First-principles data

| formula | space group | system | functional | remark | result | expt. |
|---|---|---|---|---|---|---|
| HfO2 | Pca21 | neutral H interstitial, 24-atom cell, O-rich | DFT-LDA | doubtful: it includes the strain energy of another functional's geometry | E$_{form}$ 2.3 eV | - |
| VTaSe$_{4}$ | P$\bar{6}$m2 | under -0.8% of biaxial strain in the (0001) plane | PBE+D3(BJ) | - | DOS within ~0.4 eV of E$_{F}$ 0.575 states/eV per atom; spin polarization near the Fermi level -14.07 %; highest spin moment of any atom 0.828 μ_B | - |
| MoPt2-type VNi$_{2}$ (001) | - | 3.8 Å film | DFT (PBE) | - | DOS within ~0.2 eV of E$_{F}$ 1.966 states/eV per atom | - |
| beta-Si$_{3}$N$_{4}$ (0001) | - | 4.4 Å film | HSE06@PBE | - | calculated energy gap 2.7 eV | bulk Si3N4 (amorphous): band gap 4.8 eV (photoelectron spectroscopy) |
| TiHf$_{2}$NbO$_{8}$ | Pmmm | - | DFT (PBE) | doubtful: the run may have ended in a false, metastable or unconverged electronic or spin state | highest spin moment of any atom 0.000 μ_B | - |
| SbBN$_{2}$ (11$\bar{2}$0) | R3m | 5.8 Å film | DFT (PBEsol) | doubtful: the cells may differ in a second way, such as a distortion that only some of them made, so their differences needn't come from the stated change | electron affinity 3.1 eV | - |
| rhombohedral Sb | R-3m | - | PET-OMAD-S (machine-learned potential) | - | volume per atom 30 A^3/atom | volume 30.20 Å³/atom (diffraction) |
| Ga | Cmce | (001) surface, 6.7 Å film | DFT (PBEsol) | - | mean NN distance 2.694 angstrom; separation of the film's two opposite outermost atomic planes 4.584 angstrom; min. internuclear distance 2.663 angstrom | - |
| MgCd2ZnS2O2 | Amm2 | - | r2SCAN+rVV10 | - | formation energy from the elements -1.4 eV per atom | - |
| K2SnAs2 | C2/c | - | HSE06 hybrid DFT | - | calculated largest spacing between adjacent energy levels near the Fermi level 1.645 eV; calculated ε(lowest unoccupied) − ε(highest occupied) 1.645 eV | - |
| KMnBi | P4/nmm | neutral bismuth on the manganese site, 24-atom cell | optB88-vdW | - | total spin magnetic moment of the cell 4.003 μ_B; highest spin moment of any atom 4.123 μ_B | - |
| YScFe$_{4}$ | F$\bar{4}$3m | - | DFT-LDA | - | DOS within ~0.4 eV of E$_{F}$ 0.937 states/eV per atom; spin polarization near the Fermi level -7.62 %; highest spin moment of any atom 1.529 μ_B | - |
| Rb2SiF6 | Fm-3m | O substituting for F, 1 in 24 | DFT (PBEsol) | - | total spin magnetic moment of the cell 1 μ_B; highest spin moment of any atom 0.656 μ_B | - |
| Ta$_{2}$NbN$_{3}$ | P$\bar{6}$2c | substitutional antimony on the tantalum site (6-fold site), 1 in 12 | r2SCAN meta-GGA | - | DOS within ~0.4 eV of E$_{F}$ 0.142 states/eV per atom | - |
| Ti3VO8 | Cm | - | B3LYP | - | magnetization M 0.1 Bohr magnetons per atom | - |
| LiSr$_{3}$SbO$_{6}$ | R$\bar{3}$c | - | PBE+D3 | - | calculated largest spacing between adjacent energy levels near the Fermi level 3.150 eV; calculated ε(lowest unoccupied) − ε(highest occupied) 3.150 eV | - |
| Na2TaNbO6 | C2 | - | r2SCAN meta-GGA | doubtful: it includes the strain energy of another functional's geometry | formation energy from the elements -2.8 eV per atom | - |
| GeBi$_{2}$Te$_{4}$ | R3m | two-dimensional crystal, 1 layer | DFT-LDA | - | cleavage energy E$_{cl}$ 0.4 J m-2 | - |
| IrCu | P4/mmm | (110) surface, 3.8 Å film | DFT (PBE) | - | DOS within ~0.2 eV of E$_{F}$ 2.599 states/eV per atom | - |
| TaTi$_{2}$SnSe$_{8}$ | P2/m | neutral vacant selenium site (site 3 of 4), 24-atom cell | PBE+D3(BJ) | - | mean radial displacement of the defect's first coordination shell (positive outward) 0.274 angstrom; greatest distance moved by any host atom 0.322 angstrom | - |
| MgCd$_{2}$SSe$_{2}$ | Imm2 | substitutional arsenic on the sulfur site, under -1.2% of biaxial strain in the (001) plane (on the ordered crystal's own axes), 1 in 5 | DFT (PBE) | - | a-axis length 4.209 angstrom; b-axis lattice constant 12.64 angstrom; lattice constant c 6.190 angstrom; average distance from the dopant site to its 4 nearest neighbors 2.612 angstrom; change in average atomic volume 0.995 % | - |
| rock-salt VC | Fm$\bar{3}$m | - | DFT-LDA | - | DOS within ~0.4 eV of E$_{F}$ 0.576 states/eV per atom | - |
| WMo$_{2}$ | - | (010) slab, about 9 Å thick ({110} on the underlying cubic axes), with Ru for the outermost Mo | DFT (PBEsol) | - | mean NN distance 2.595 angstrom; thickness excluding van der Waals radii 6.691 angstrom; substituent–host nearest-neighbor distance in the film 2.568 angstrom | - |
| Si$_{6}$CGe$_{5}$ | P3m1 | neutral vacant germanium site (site 1 of 5), 36-atom cell | revTPSS | - | DOS within ~0.4 eV of E$_{F}$ 0.214 states/eV per atom | - |